## InScAl3N5 (space group R3m), -1.2% uniaxial strain along [0001]
GGA-PBEsol results
volume: 12.1 Å³ per atom

## TlCdFCl2 (space group P21/m)
LDA results
volume: 23.0 Å³ per atom

## Mo3As2P (space group P-62c)
HSE06 results
volume: 15.2 Å³ per atom

## BaAl2Te4 (space group I422)
BEEF-vdW results
volume: 37.1 Å³ per atom
expt.: BaAl2Te4 (P4/nbm): volume = 34.77 Å³/atom (diffraction)

## CaIn2PbI5Br (space group P1)
GGA-PBEsol results
volume: 41.5 Å³ per atom

## tetraindium triselenide (space group R-3m)
r²SCAN+SOC results
volume: 26.2 Å³ per atom

## Sn2SeTe (space group P4/nmm)
LDA results
volume: 28.6 Å³ per atom

## V4C2AsP3 (space group Pm)
BEEF-vdW results
volume: 12.0 Å³ per atom

## CoPt5 (space group P-62m)
HSE03 results
volume: 14.9 Å³ per atom

## LuGaTe3 (space group Cmc21)
PET-MAD-S 1.6+D3(BJ) (machine-learned potential) results
volume: 32.6 Å³ per atom

## Zn2SnSiAs4 (space group I-42m), at 0.5 GPa
r²SCAN+SOC results
volume: 23.1 Å³ per atom

## Au4Sn (space group I4/m)
r²SCAN results
volume: 18.6 Å³ per atom

## TiIrCu (space group Cmcm)
LDA results
volume: 13.8 Å³ per atom

## TiVC (space group P21/m)
GGA-PBEsol results
volume: 11.6 Å³ per atom

## silver tetrachloroaluminate (space group I-4)
PET-OMAD-S+D3(BJ) (machine-learned potential) results
remark: doubtful: it relaxed to a cell whose proportions differ from the given one's by over 8%
volume: 25.0 Å³ per atom

## barium aluminum tantalate (space group Fm-3m), at 10 GPa
GGA-PBEsol results
volume: 11.9 Å³ per atom

## ZrIr2In (space group Pmmm)
r²SCAN results
volume: 17.2 Å³ per atom

## CsBeBrCl2 (space group Cc), -1.2% uniaxial strain along [100]
PET-OMat-S (machine-learned potential) results
volume: 34.3 Å³ per atom

## h-magnesium oxide, +1.5% biaxial strain in the (11-20) plane
TPSSh results
volume: 11.2 Å³ per atom
expt.: unstrained MgO (Fm-3m): volume = 9.34 Å³/atom (296 K, diffraction)

## Ba4Cd (space group I4/m)
GGA-PBEsol results
volume: 48.7 Å³ per atom

## Mg3Zn4S7 (space group R3m)
r²SCAN results
volume: 20.8 Å³ per atom

## Nb5Ag (space group Cmmm), +3% uniaxial strain along [100]
vdW-DF results
volume: 18.9 Å³ per atom

## W2RuNi (space group Pmm2), -1% uniaxial strain along [001]
PET-OMat-S (machine-learned potential) results
volume: 14.2 Å³ per atom

## LaFe2C2 (space group I4/mmm), +3% biaxial strain in the (001) plane
HSE06 results
volume: 12.6 Å³ per atom